| Crystal | System | measured | Method | Remark | Highest zone-center phonon [cm⁻¹] |
|---|---|---|---|---|---|
| GaN | -1.5% biaxial strain in the (11-20) plane | unstrained GaN (P63mc): highest zone-centre phonon = 692 cm⁻¹ (300 K, inelastic x-ray scattering) | DFT-PBEsol | without LO-TO splitting | 701 |